When LiGaS2 (Pna21) is measured, the band gap is 3.93 eV (300 K, optical absorption). Within DFT-HSE06, orthorhombic lithium gallium sulfide is found to have a calculated direct gap E$_{g}$^dir of 4.24 eV.

molybdenum tribromide (space group #59) was studied in HSEsol, where its calculated direct gap E$_{g}$^dir equals 2.68 eV.

Ba$_{3}$ClO$_{10}$P$_{3}$ (space group #29) was studied in r²SCAN+rVV10, where its calculated direct gap E$_{g}$^dir equals 5.98 eV.

AgCs$_{2}$F$_{4}$ (space group #64) was studied in DFT-HSE06, where its calculated direct gap E$_{g}$^dir equals 3.34 eV.

Within G₀W₀@r²SCAN, CuRb$_{2}$S$_{4}$V (space group #70) (structure from r2SCAN with the rVV10 vdW correction) is found to have a calculated direct gap E$_{g}$^dir of 2.75 eV.

orthorhombic LaInO3 (space group Pnma) was studied in rev-vdW-DF2, where its calculated direct gap E$_{g}$^dir equals 2.83 eV.

tetragonal zircon BVO was studied in DFT-HSE06, where its calculated direct gap E$_{g}$^dir equals 3.87 eV.

Experiment gives Fe2B2O5 (P-1) a band gap of 3.6 eV (absorption edge from diffuse reflectance). Within PBE0, iron pyroborate (space group #2) is found to have a calculated direct gap E$_{g}$^dir of 4.45 eV.

Experiment gives SbO2 (Pna21) a band gap of 3.26 eV (powder, UV-vis absorption at room temperature). cervantite (diantimony tetroxide) was studied in DFT-r2SCAN, where its calculated direct gap E$_{g}$^dir equals 2.61 eV.

In the lab, ZrW2O8 (P213) shows a band gap of 4.0 eV. Within DFT-r2SCAN, zirconium tungstate (space group #198) is found to have a calculated direct gap E$_{g}$^dir of 4.24 eV.

Measurements on TiS3 (P21/m) find a band gap of 1.3 eV. TiS3 (space group P21/m) (on the r2SCAN+rVV10 structure) was studied in an optimally tuned hybrid, where its calculated direct gap E$_{g}$^dir equals 1.05 eV.

francisite (BiClCu$_{3}$O$_{8}$Se$_{2}$) was studied in revPBE+D3, where its calculated direct gap E$_{g}$^dir equals 0.71 eV.

Within HSEsol, orthorhombic ZnSb (space group Pbca) is found to have a calculated direct gap E$_{g}$^dir of 1.01 eV.

Ba$_{2}$InSe$_{5}$Sm (space group #36) was studied in BEEF-vdW (remark: 4f levels left out), where its calculated direct gap E$_{g}$^dir equals 1.12 eV.

La$_{2}$S$_{5}$Zr (space group #62) (single point on the r2SCAN geometry) was studied in LC-ωPBE, where its calculated direct gap E$_{g}$^dir equals 6.52 eV.

CaZn2P2 (space group P-3m1) (on the r2SCAN structure) was studied in r²SCANh, where its calculated direct gap E$_{g}$^dir equals 1.97 eV.

Within QSGW, In$_{2}$O$_{16}$Rb$_{2}$Te$_{6}$ (space group #2) (single point on the r2SCAN geometry) is found to have a calculated direct gap E$_{g}$^dir of 6.36 eV.

marcasite-type OsP2 (space group Pnnm) was studied in B3LYP, where its calculated direct gap E$_{g}$^dir equals 2.09 eV.

In experiments on La2O3 (C-form, Ia-3), the optical gap is 5.6 eV (film, onset of strong absorption, UV absorption edge). A-type lanthana was studied in revPBE, where its calculated direct gap E$_{g}$^dir equals 4.04 eV.

Experimentally, Bi2Mo3O12 (P21/c) has a band gap of 2.88 eV. Within DFT-PBE, dibismuth trimolybdenum dodecaoxide (space group #14) (remark: it relaxed far from the starting structure) is found to have a calculated direct gap E$_{g}$^dir of 2.91 eV.

Measurements on LiBr (Fm-3m) find a band gap of 7.95 eV (NaCl structure). rock salt lithium bromide (single point on the r2SCAN geometry) was studied in an optimally tuned hybrid with spin-orbit coupling, where its calculated direct gap E$_{g}$^dir equals 7.77 eV.

Experiment gives ZnTe (F-43m) a band gap of 2.26 eV (bulk). zinc telluride (space group #216) was studied in RPBE, where its calculated direct gap E$_{g}$^dir equals 1.03 eV.

Within B3LYP, DyNiSb (space group #216) (remark: 4f levels left out) is found to have a calculated direct gap E$_{g}$^dir of 1.83 eV.

AsCu$_{4}$KS$_{4}$ (space group #4) (single point on the r2SCAN geometry) was studied in DD-RSH-CAM with spin-orbit coupling, where its calculated direct gap E$_{g}$^dir equals 2.79 eV.

cadmium antimonide (space group #61) was studied in DFT-r2SCAN, where its calculated direct gap E$_{g}$^dir equals 0.58 eV.

BiPS4 (space group Ibca) (on the r2SCAN+rVV10 structure) was studied in G₀W₀@r²SCAN, plus r²SCAN's shift by spin-orbit coupling, where its calculated direct gap E$_{g}$^dir equals 2.11 eV.

Experiment gives BiSeI (Pnma) a smallest direct gap of 1.39 eV (film, room-temperature photoluminescence peak). Within HSE06, corrected for spin-orbit coupling, bismuth selenoiodide (space group #62) (remark: it relaxed far from the starting structure) is found to have a calculated direct gap E$_{g}$^dir of 1.41 eV.

Measurements on Mg2Ge (Fm-3m) find a smallest direct gap of 1.64 eV (antifluorite, E0 transition at k = 0, tentative assignment, electroreflectance). Within r²SCAN-L, antifluorite Mg2Ge (space group Fm-3m) is found to have a calculated direct gap E$_{g}$^dir of 1.61 eV.

triclinic copper(II) tungstate (single point on the r2SCAN geometry) was studied in LC-ωPBE, where its calculated direct gap E$_{g}$^dir equals 8.70 eV.

Experimentally, HgCr2S4 (Fd-3m) has an optical gap of 1.4 eV (spinel, 298 K). spinel mercury chromium sulfide was studied in r²SCANh, where its calculated direct gap E$_{g}$^dir equals 1.13 eV.

Within r²SCAN0, antimony telluroiodide (space group #12) (structure from r2SCAN with the rVV10 vdW correction) is found to have a calculated direct gap E$_{g}$^dir of 2.32 eV.

Ba$_{3}$Se$_{7}$Th (space group #44) was studied in r²SCAN+rVV10, corrected for spin-orbit coupling, where its calculated direct gap E$_{g}$^dir equals 1.16 eV.